crystal & space group & system & method & remark & average volume per atom [Å^3/atom] & experiment \\
\hline
BaPbSn2O6 & Amm2 & (001) in-plane biaxial strain of -1.6% & rev-vdW-DF2 & - & 13.9 & - \\
AgNiZr2F11 & C2/m & - & PBE+U & - & 15.1 & - \\
PbSnSSe & P4/mmm & uniaxial strain ε = +2% along [110] & DFT-LDA & - & 25.9 & - \\
GeSi9 & I-4 & - & GFN1-xTB (tight binding) & - & 22.2 & - \\
TiFe & Pm-3m & - & revPBE & - & 13.2 & volume 13.18 Å³/atom (diffraction) \\
Ni5Au3 & I4/mmm & (110) in-plane biaxial strain of -2% & EAM (force field) & - & 13.1 & - \\
Y3TlZnP4 & P-43m & (001) in-plane biaxial strain of +0.8% & PET-OMAD-S (machine-learned potential) & - & 29.2 & - \\
AlB2-type HoB2 & - & (0001) in-plane biaxial strain of +2% & PBE+U & doubtful: the cell isn't fully relaxed & 12.6 & unstrained HoB2 (P6/mmm): volume 11.85 Å³/atom (diffraction) \\
ordered ZnS0.8Se0.2 & I-4m2 & - & PET-OMat-S (machine-learned potential) & - & 20.9 & - \\
ordered Zr0.5Hf0.5O2 & P-4m2 & uniaxial strain ε = +3.6% along [110] & DFT (PBE) & - & 11.7 & - \\
K2MgH4 & I4/mmm & - & AM05 & - & 15.7 & volume 15.82 Å³/atom (diffraction) \\
Zr2Ti2NbN5 & Immm & at 8 GPa & SevenNet-l3i5 (machine-learned potential) & - & 10.7 & - \\
Li2HCl & R-3m & uniaxial strain ε = +3% along [1-100] & rev-vdW-DF2 & - & 13.3 & - \\
Gd3Fe11Si4 & P6/mmm & - & PBE+U & - & 14.5 & - \\
SnSi3 & P21/m & - & GFN1-xTB (tight binding) & - & 24.0 & - \\
ordered Sc0.5Ga0.5N & P-4m2 & - & DFT (PBEsol) & - & 12.8 & - \\